Within LDA, wurtzite zinc selenide [P6<sub>3</sub>mc, hexagonal] (+1.5% biaxial strain in the (0001) plane) is found to have an average electron effective mass of 0.08 mₑ. Measurements on unstrained ZnSe (F-43m) find an electron mass of 0.13 m_e. Within r²SCAN, monoclinic Lu<sub>2</sub>GaAlS<sub>5</sub>O [Cm, monoclinic] is found to have an average electron effective mass of 0.37 mₑ. monoclinic Mg<sub>2</sub>CdCaSe<sub>4</sub> [Cm, monoclinic] was studied in PW91, where its average electron effective mass equals 0.19 mₑ. orthorhombic ordered Sn<sub>0.5</sub>Ge<sub>0.5</sub>O<sub>2</sub> [Pmn2<sub>1</sub>, orthorhombic] (+1% uniaxial strain along [100]) was studied in mBJ, where its average electron effective mass equals 0.26 mₑ.